AM05 gives LuH2S2Cl (space group P21/m) a cell volume per atom of 17.5 Å3/atom.
HSE06 predicts that AuMoTa2 (space group Fm-3m) has a computed band gap Eg of 0.00 eV.
MACE-MPA-0 (machine-learned potential) gives Ti3N (space group P6322) (remark: without LO-TO splitting) a top zone-centre optical mode of 517 cm⁻¹.
HSE06 predicts that InNi2Ti (space group Fm-3m) has a ΔHf of -0.38 eV atom⁻¹. Measurements on it find a formation enthalpy of -114 kJ/mol, or -0.295 eV per atom (by high-temperature direct reaction calorimetry).
PET-OMAD-S (machine-learned potential) predicts that Ti3TaCN (space group Imm2) has a Voigt–Reuss–Hill shear modulus of 104.1 GPa, a Young's modulus E in the Hill approximation of 262.0 GPa, a Poisson's ratio (Hill) of 0.259, a polycrystalline longitudinal sound velocity of 6.529 km/s, a vt (polycrystal) of 3.724 km/s and a ΘD (elastic) of 525.0 K.
rMS-RPBEl predicts that NbZr3CN3 (space group Amm2) has a computed band gap Eg of 0.00 eV.
PBEsol predicts that PdRb2AsP (space group P21/m) ((001) in-plane biaxial strain of -2.4%) (remark: doubtful) has an εs of 12.1.
PET-OMAD-S (machine-learned potential) gives TiSiN2O (space group Cc) a Voigt–Reuss–Hill shear modulus of 44.79 GPa, a Young's modulus E in the Hill approximation of 116.7 GPa, a Poisson's ratio (Hill) of 0.302, a polycrystalline longitudinal sound velocity of 7.475 km/s, a vt (polycrystal) of 3.979 km/s and a ΘD (elastic) of 548.1 K.
PBEsol predicts that MgCaSi2Ge (space group Pm) has a cell volume per atom of 22.8 Å3/atom.
Stillinger-Weber (force field) predicts that Hg4Se3Te (space group R3m) (+2.4% biaxial strain in the (11-20) plane, other dimensions held) has a minimum optical phonon frequency ω_min at the Γ point (imaginary modes negative) of 28.78 cm⁻¹.
BEEF-vdW predicts that Hf3MgN4 (space group Pm-3m) has a cell volume per atom of 11.4 Å3/atom.
r2SCAN+rVV10 predicts that RhCoP (space group P4/nmm) has a D(E) averaged from about 0.2 eV below to about 0.2 eV above EF of 0.730 states/eV per atom.
HSE06 gives Ga3AsSb2 (space group P3m1) a D(E) averaged from about 0.2 eV below to about 0.2 eV above EF of 0.012 states/eV per atom.
r2SCAN gives AgCuSr2F8 (space group Fmmm) (remark: doubtful) a directionally averaged hole effective mass (harmonic mean) of 2.508 m0.
MS-B86bl gives Fe3Mn5N2 (space group I4/mmm) a D(E) averaged from about 0.4 eV below to about 0.4 eV above EF of 0.602 states/eV per atom, a spin polarization near the Fermi level of -11.62 %, a largest atomic spin magnetic moment of 3.169 Bohr magnetons and a ΔE_mix vs. Pm-3m Mn4N and Pm-3m Fe4N of -70.57 meV/atom.
HSE06 predicts that La6Sb3Se2S (space group C2/m) (-3% strain applied along the [010] axis) has a computed band gap Eg of 0.00 eV.
HSE06 predicts that Mo2SiGe (space group P2/m) has a computed band gap Eg of 0.00 eV.
optB88-vdW predicts that LaThN2I (space group P21/m) (remark: doubtful) has a directionally averaged hole effective mass (harmonic mean) of 1.660 m0.
r2SCAN predicts that CsBrCl2 (space group R-3m) has a directionally averaged hole effective mass (harmonic mean) of 2.306 m0, a Voigt–Reuss–Hill shear modulus of 6.69 GPa, a Young's modulus E in the Hill approximation of 17.10 GPa, an elastic stiffness coefficient c11 of 23.01 GPa and an elastic stiffness coefficient c12 of 9.11 GPa.
PET-MAD-S 1.6 (machine-learned potential) predicts that ordered Mg0.5Zn0.5Sc2O4 (space group R3m) has a minimum optical phonon frequency ω_min at the Γ point (imaginary modes negative) of 143.9 cm⁻¹, an average lattice thermal conductivity at 300 K of 13.43 W/m·K, a basal-plane (⊥ c) lattice thermal conductivity at T = 300 K of 13.63 W/m·K, a c-axis κ_lat at 300 K of 13.04 W/m·K and an average κL at 300 K (isotopically pure) of 13.61 W/m·K.
PBEsol+DMFT predicts that FeRuB2 (space group Imm2) has a largest local d moment surviving at long times in the paramagnet of 0.293 Bohr magnetons, a maximum instantaneous local moment of a d shell of 1.725 Bohr magnetons and a quasiparticle mass renormalization of 1.392.
r2SCAN gives Al4ZnTi5 (space group P4/mmm) a phonon-limited basal-plane resistivity at 300 K of 20.64 μΩ-cm, a phonon-induced electrical resistivity in the c direction at 300 K of 54.32 μΩ-cm, an electron-phonon mass enhancement parameter λ of 0.438 and an average distance an electron travels between collisions at 300 K of 4.497 nm.
HSE12 gives Cu3Mg2Ca (space group P4/mmm) a computed band gap Eg of 0.00 eV.
PBEsol predicts that ordered Cd0.25Zn0.75O (space group R3m) ((11-20) in-plane biaxial strain of -2.4%) has a cell volume per atom of 12.5 Å3/atom.
PBEsol gives PdTa2 (space group I4/mmm) (remark: doubtful: the cell is unstable against strain in DFT) an elastic stiffness coefficient c11 of 335.7 GPa, an elastic stiffness coefficient c12 of 152.1 GPa, an elastic stiffness coefficient c13 of 160.9 GPa, an elastic stiffness coefficient c33 of 362.4 GPa and an elastic stiffness coefficient c44 of 73.77 GPa.
r2SCAN gives MgSc2Ba (space group Fm-3m) a D(E) averaged from about 0.2 eV below to about 0.2 eV above EF of 2.096 states/eV per atom, a mean magnitude of the group velocity on the Fermi surface of 1.656 10⁵ m/s, a directionally averaged bare plasma frequency of 2.448 eV and a directionally averaged resistivity–mean free path product of 16.33 10⁻¹⁶ Ω m².
PET-MAD-S 1.6+D3(BJ) (machine-learned potential) predicts that CuKH2 (space group I-42d) has a minimum optical phonon frequency ω_min at the Γ point (imaginary modes negative) of -80.42 cm⁻¹.
LDA (VWN) gives GaAlB2P4 (space group Pm) (-2.4% biaxial strain in the (100) plane) (remark: doubtful: the gap is so narrow that the bands may be crossed or inverted) a computed minimum direct energy gap of 0.190 eV.
r2SCAN gives MgCd2ZnO4 (space group Imma) a cell length a of 6.326 Å, a unit cell dimension b of 6.345 Å, a c-axis length of 8.975 Å, a volumetric mass density of 6.978 g/cm^3 and an average nearest-neighbor distance of 2.196 Å.
PBEsol+D3(BJ) gives OsYNaH6 (space group F-43m) a computed minimum direct energy gap of 2.851 eV.
optB88-vdW gives Rb2SeI4 (space group I4/mmm) an elastic stiffness coefficient c13 of 5.60 GPa, an elastic stiffness coefficient c33 of 16.59 GPa, an elastic stiffness coefficient c44 of 5.89 GPa, a Poisson's ratio (Hill) of 0.263, a polycrystalline longitudinal sound velocity of 2.205 km/s and a vt (polycrystal) of 1.251 km/s.
r2SCAN gives Cd2MgSe2Te (space group P3m1) a minimum optical phonon frequency ω_min at the Γ point (imaginary modes negative) of 31.34 cm⁻¹, an average lattice thermal conductivity at 300 K of 6.094 W/m·K, a basal-plane (⊥ c) lattice thermal conductivity at T = 300 K of 6.578 W/m·K, a c-axis κ_lat at 300 K of 5.126 W/m·K and an average κL at 300 K (isotopically pure) of 6.254 W/m·K.